DFT results

PET-OMat-S (machine-learned potential) gives the N2TiZr(10-10) surface [R-3m, no. 166] (5.3 Å thick) a surface energy γ of 2.4 J/m^2.
PBE predicts that the rutile molybdenum dioxide(100) surface [P42/mnm, no. 136] (11.7 Å thick) (remark: doubtful) has a N(E) within ~0.2 eV of E_F of 0.377 states/eV per atom, a spin polarization P close to the Fermi level of 31.62 % and a maximum spin magnetic moment on a single atom of 1.780 μB.
PBE predicts that a neutral vacant carbon site (next to 4 Ta and 2 Zr) in C5Ta4Zr [I4/m, no. 87] (30-atom supercell) has a N(E) within ~0.4 eV of E_F of 0.322 states/eV per atom.
BLYP gives B substituting for C in Na2PdC2 [P-3m1] (under -1.2% of biaxial strain in the (0001) plane (on the ordered crystal's own axes), 16.7% B) a computed width of the largest electronic gap close to E_F of 0.645 eV and a computed electronic gap between occupied and empty levels of 0.000 eV. Measurements on undoped Na2PdC2 (P-3m1) find a smallest direct gap of 2.09 eV (powder, diffuse reflectance).
PBEsol predicts that the wurtzite tin carbide(10-10) surface (12.3 Å slab, dangling bonds saturated with H) has a VBM depth below vacuum of 4.4 eV.
PET-OMAD-S (machine-learned potential) gives a neutral gallium-on-phosphorus antisite in gallium(III) phosphide (GaP) [R-3m, no. 166] (+0.75% biaxial (0001) strain, 28-atom supercell, Ga-rich conditions) a ΔE_f of 0.9 eV.
r2SCAN+rVV10 gives a two-dimensional structure of boron nitride (BN) [P-6m2, no. 187] (2 ML) (remark: doubtful) a VBM depth below vacuum of 6.1 eV.
r²SCAN gives the C49 zirconium disilicide(110) surface (14.3 Å thick) an electron work function of 3.0 eV. In experiments on ZrSi2 (Cmcm), the work function is 3.95 eV.
r²SCAN gives N substituting for O (next to 2 Si) in TiSi2O6 [C222] (16.7% N) a net μ_spin per cell of 1 μB and a maximum spin magnetic moment on a single atom of 0.569 μB.
SevenNet-l3i5 (machine-learned potential) gives Cd2MgO3 [Cm, no. 8] a mean atomic volume of 15 Å³/atom.
PBEsol gives Cd3ZnSSe3 [Cm] a shortest nearest-neighbor distance of 2.421 angstrom.
PBEsol gives the rhombohedral antimony(0001) surface [R-3m, no. 166] (7.4 Å thick) a surface energy γ of 0.3 J/m^2.
PBE predicts that rocksalt magnesium sulphide [Fm-3m, no. 225] has a computed smallest valence-to-conduction band gap at the same k-point of 3.833 eV.
PBE gives BaGePt [P213, no. 198] a computed band-gap energy of 0.0 eV.
HSE03 predicts that bismuth tribromide (BiBr3) [P-31m, no. 162] has a computed smallest valence-to-conduction band gap at the same k-point of 3.148 eV.
PBEsol predicts that a neutral Zn vacancy in ZnCdSe2 [R3m] (28-atom cell) (remark: doubtful) has a net μ_spin per cell of 0.255 μB and a maximum spin magnetic moment on a single atom of 0.025 μB.
MACE-MPA-0 (machine-learned potential) gives the (110) surface of CsKSnCl6 [F-43m] (14.9 Å film) a surface energy γ of 0.1 J/m^2.
HSE06 gives Cr substituting for Sn in Cd2Sn2GeO8 [P-1] (1 in 4) a computed electronic gap between occupied and empty levels of 2.189 eV, a net μ_spin per cell of 2 μB and a maximum spin magnetic moment on a single atom of 2.163 μB.
HSE06@PBE predicts that the (11-20) surface of InAlN2 [R3m] (5.0 Å film) has a VBM depth below vacuum of 5.8 eV.
LDA predicts that the (11-20) surface of Ga3PAsSb [P3m1] (8.0 Å film) has an average nearest-neighbor distance ⟨d_NN⟩ of 2.403 angstrom, a distance between the top and bottom atomic planes of the slab of 7.146 angstrom and a shortest nearest-neighbor distance of 2.302 angstrom.
MACE-MPA-0 (machine-learned potential) predicts that the Ge2Si4W3(001) surface [C2/m, no. 12] (18.0 Å thick) has a surface energy γ of 2.5 J/m^2.
PBE gives Fe3Co4 [I4mm] a N(E) within ~0.4 eV of E_F of 0.869 states/eV per atom, a spin polarization P close to the Fermi level of -62.65 % and a maximum spin magnetic moment on a single atom of 2.698 μB.
r²SCAN gives In3GaScAlN6 [Cm] an average distance between Al and its 4 nearest neighbours of 1.940 angstrom and an average distance between Sc and its 4 nearest neighbours of 2.082 angstrom.
PBEsol gives the Si2TiZr(010) surface [Pmc21, no. 26] (10.4 Å thick) (remark: doubtful: it includes the strain energy of another functional's geometry) a surface energy γ of 2.6 J/m^2.